Measurements on Al0.75Ga0.25N (alloy, wurtzite, P63mc) find a band gap of 5.25 eV (film, 300 K, deep-UV photoluminescence). According to DFT (PBEsol), Al3GaN4 (space group P-42m) (-3% biaxial strain in the (001) plane) has a computed largest spacing between adjacent energy levels near the Fermi level of 3.118 eV and a computed gap between the highest occupied and lowest unoccupied levels of 3.118 eV.
At the DFT (PBEsol) level, the Cu(Mg) defect (site 1 of 2) in GeMg2O6Ti (space group R3) (on 1 of 8 sublattice sites) shows a computed largest spacing between adjacent energy levels near the Fermi level of 1.865 eV and a computed gap between the highest occupied and lowest unoccupied levels of 0.000 eV.
According to HSE06@PBE, P substituting for O (site 2 of 4) in Y2TaNbO8 (space group C2) (6.25% P) has a computed largest spacing between adjacent energy levels near the Fermi level of 1.778 eV, a computed gap between the highest occupied and lowest unoccupied levels of 1.535 eV, a total spin magnetic moment of the cell of 1 μB and a maximum local spin moment of 0.264 μB.
At the PBE+D3(BJ) level, AsIn6P5 (space group C222) shows a computed largest spacing between adjacent energy levels near the Fermi level of 0.416 eV and a computed gap between the highest occupied and lowest unoccupied levels of 0.416 eV.